orthorhombic TiAlS3 (Pnma, orthorhombic); DFT (PBEsol); total magnetic moment per atom: 0.2 μB per atom
CaFeBi2O6 (R3); CAM-B3LYP; total magnetic moment per atom: 0.2 μB per atom
monoclinic MnFe4Pt3 (Pm, monoclinic), +1% equibiaxial strain in (001); hybrid DFT (HSE06); total magnetic moment per atom: 0.0 μB per atom
tetragonal BaVNiP2 (I-4m2, tetragonal), -1% equibiaxial strain in (001); SCAN; total magnetic moment per atom: 0.2 μB per atom
trigonal HfMoVTe6 (P3m1, trigonal); MS-PBEl; total magnetic moment per atom: 0.2 μB per atom
MnCo3 (R-3m); optB86b-vdW; total magnetic moment per atom: 1.7 μB per atom; vs expt.: Co0.75Mn0.25 (alloy, Fm-3m): saturation moment per atom = 0.5 μB (magnetisation)
Ru2Ir2Co (R3m); DFT (PBEsol); total magnetic moment per atom: 0.3 μB per atom
MnCo2Ga3 (P4/mmm); DFT (r2SCAN); total magnetic moment per atom: 0.4 μB per atom